## HgZnS2 [I-42d], at 4.5 GPa
GAM results
theoretical minimum direct energy gap: 1.118 eV

## Cu₂Ca₂PAs [P6̄m2, no. 187]
DFT (PBEsol) results
mean atomic volume: 18.6 Å3/atom

## Nb₂LuLaO₈ [I4̄, no. 82]
MACE-MPA-0 (machine-learned potential) results
remark: doubtful: the cell and its end members may not have kept one structure
alloy formation enthalpy from the I41/a parent compounds LaNbO₄ and LuNbO₄: 26.07 meV per atom

## AlInCaF₆ [P312, no. 149]
HISS results
theoretical Eg: 5.52 eV

## HfO2 [P42/nmc]
DFT-LDA results
mean atomic volume: 10.4 Å3/atom
observed: HfO2 (P21/c): volume = 11.53 Å³/atom (diffraction)

## ZrRuTe [F-43m]
WC results
bulk modulus B: 154 GPa

## BiSn₂Zn₂P₂As [C2, no. 5]
DFT (PBEsol) results
crystallographic density Dx: 5.821 g/cm³
average nearest-neighbour interatomic distance: 2.467 Å
cell length a: 13.24 Å
cell parameter along the b axis: 5.822 Å
c-axis length: 5.894 Å
∠(a, c) of the conventional cell: 116.3 degrees

## Cu3Au2Sn [C2/m], -3% biaxial strain in the (010) plane, other dimensions held
DFT (r2SCAN) results
theoretical Eg: 0.00 eV

## Zr7TiN4 [Imm2]
DFT (PBEsol) results
polycrystalline longitudinal sound velocity: 6.742 km s⁻¹
S-wave velocity of the polycrystalline material: 3.607 km s⁻¹
Debye temperature from elastic wave velocities: 483.4 K

## NbTa₂AsB₂ [Amm2, no. 38], cell parameters taken from Ta₂NbAsP₂
PET-OMAD-S (machine-learned potential) results
remark: without LO-TO splitting
highest-frequency Γ mode without LO–TO splitting: 426 cm^-1

## InRuSc₂ [P4/mmm, no. 123], external pressure of 4.5 GPa
DFT (PBEsol) results
remark: without LO-TO splitting
highest-frequency Γ mode without LO–TO splitting: 309 cm^-1

## K₅H₄F [C2/m, no. 12]
HISS results
theoretical Eg: 5.38 eV

## Ti4C2AsP [P-6m2]
DFT (PBEsol) results
remark: without LO-TO splitting
highest-frequency Γ mode without LO–TO splitting: 596 cm^-1

## Ga₃InP₃As [R3m, no. 160], under biaxial strain of -1% in the (0001) plane
GFN1-xTB (tight binding) results
lowest zone-center optical phonon frequency (negative if imaginary): 33.13 cm^-1

## Mg₂SrF₆ [P3̄1m, no. 162]
r²SCAN+D3(BJ) results
me*: 0.54 m_0

## Cd4Hg2STe5 [P3m1], +2% biaxial strain in the (0001) plane, other dimensions held
hybrid DFT (HSE06) results
theoretical Eg: 0.42 eV